DFT results

Ca3AgAl3Sn2 (P-62m) | r²SCAN | resistivity ρ at 300 K: 33.0 micro-ohm cm
barium lanthanum scandium oxide BaLaSc2O6 (Fm-3m) | GGA-PBEsol | Voigt-Reuss-Hill Poisson ratio ν_VRH: 0.291 | polycrystalline longitudinal sound velocity: 6.556 km/s | polycrystalline transverse sound velocity: 3.559 km/s | θD from elastic constants: 495.6 K
AgCl6CsFrGa (F-43m) | PET-MAD-S 1.6 (machine-learned potential) | cell volume per atom: 27.3 Å³ per atom
CuGeS4Y (I-4) | GGA-PBEsol | CBM effective mass: 0.37 m0
Pt-Zn-Ga compound PtZn2Ga (P63/mmc) | HSE | cell volume per atom: 15.9 Å³ per atom
BaMgCu2 (R-3m), on the lattice of BaMgAu2 | MACE-MPA-0 (machine-learned potential) (remark: without LO-TO splitting) | highest phonon wavenumber at q = 0 (without LO–TO splitting): 214 cm-1
calcite-type BGaO3 | PET-MAD-S 1.6 (machine-learned potential) | cell volume per atom: 8.6 Å³ per atom [observed: volume 8.53 Å³/atom (100 K, diffraction)]
rubidium silver zinc sulfide RbAgZnS2 (C2/c) | GGA-PBEsol | ΔEf: -0.72 eV per atom
Nb-Ru compound NbRu5 (Cmmm) | GGA-PBEsol | near-Fermi-level density of states (DOS, window half-width ≈ 0.2 eV): 1.028 states/eV per atom | arithmetic mean of the Voigt and Reuss shear moduli: 144.9 GPa | E_Hill: 374.9 GPa | Voigt-Reuss-Hill Poisson ratio ν_VRH: 0.294 | polycrystalline longitudinal sound velocity: 6.489 km/s | polycrystalline transverse sound velocity: 3.506 km/s
cadmium indium gallium telluride CdInGaTe4 (I-4) | r²SCAN | cell volume per atom: 34.3 Å³ per atom
Pb6SSe5 (C2/m), under biaxial strain of -0.5% in the (100) plane | PET-OMat-S (machine-learned potential) | cell volume per atom: 29.4 Å³ per atom
BeBrCl2Cs (Cc) | GGA-PBEsol | εs: 5.4
Sc-Cu compound ScCu2 (P6/mmm), at the lattice parameters of ScZn2 | r²SCAN | resistivity–mean free path product in the basal plane: 8.145 10⁻¹⁶ Ω m² | ρ0 × λ (∥ c): 15.82 10⁻¹⁶ Ω m²
argyrodite ClLi6O5P | GGA-PBEsol (remark: without LO-TO splitting) | highest phonon wavenumber at q = 0 (without LO–TO splitting): 1011 cm-1
Ba2AuAlO4 (P4/mmm) | LDA (remark: doubtful: it includes the strain energy of another functional's geometry) | ΔEf: -2.57 eV per atom
manganese vanadium fluoride MnVF6 (R-3) | PET-OMat-S (machine-learned potential) | cell volume per atom: 14.9 Å³ per atom
InAl3As4 (P-43m), -1.6% uniaxial strain along [001] | PET-MAD-S 1.6 (machine-learned potential) | strain-induced change in total energy: 1.067 meV per atom | tension-positive uniaxial stress: -0.925 GPa
Ge2N2S (I4/mmm) | HSE (remark: doubtful: the cell is unstable against strain in DFT) | stiffness matrix element C11: 169.4 GPa | stiffness matrix element C12: 232.7 GPa | stiffness matrix element C13: 38.60 GPa | stiffness matrix element C33: 365.5 GPa | stiffness matrix element C44: 32.29 GPa
beryllium sulfide BeS (P-3m1) | PBEsol on HSE06 bands + SOC (remark: doubtful) | electron mobility along the c axis at room temperature: 17.78 cm²/Vs
chromium fluoride CrF6 (R-3), 4 GPa | rVV10 | lowest zone-center optical phonon frequency (negative if imaginary): 131.0 cm-1
cadmium mercury zinc telluride Cd3HgZn2Te6 (Cm), under biaxial strain of +3% in the (100) plane | PET-MAD-S 1.6 (machine-learned potential) | lowest zone-center optical phonon frequency (negative if imaginary): 28.96 cm-1
CMo2Si2Y (P4/mmm) | GGA-PBEsol | bulk elastic modulus: 189 GPa
GeSi7 (Cm), -0.8% biaxial strain in the (001) plane | evGW0@r2SCAN | calculated bandgap energy: 1.08 eV
Zr2Pt2GeSi (R3m) | GGA-PBEsol | calculated bandgap energy: 1.31 eV
Li5PS (P4/mmm) | LDA | hole eff. mass (directional harmonic avg.): 0.433 m0
molybdenum boride MoB3 (R-3m), under biaxial strain of +2.4% in the (0001) plane | HSE | lowest zone-center optical phonon frequency (negative if imaginary): 251.9 cm-1
O7P2Sr2 (C2/m) | BEEF-vdW | cell volume per atom: 15.3 Å³ per atom [observed: O7P2Sr2 (Pna21): volume 14.42 Å³/atom (diffraction)]
titanium niobium selenide TiNbSe4 (P2/m), under biaxial strain of +2% in the (001) plane | rVV10 | cell volume per atom: 23.2 Å³ per atom
Cu3S3TaTe (R3m), +3.38% shear, axes [0001] and [1-100] | evGW0@PBEsol (remark: doubtful: the step to a band edge, which was taken from another method's bands, may not hold here) | calculated bandgap energy: 2.61 eV
Sr-Ca-Pt-Ga compound Sr3CaPt4Ga2 (C2) | MACE-MPA-0 (machine-learned potential) | ΔEf: -0.87 eV per atom
rubidium barium silver bromide RbBa2AgBr6 (R3) | HSE | calculated direct band gap: 4.546 eV
CPSc2 (R-3m) | r²SCAN | cell volume per atom: 15.6 Å³ per atom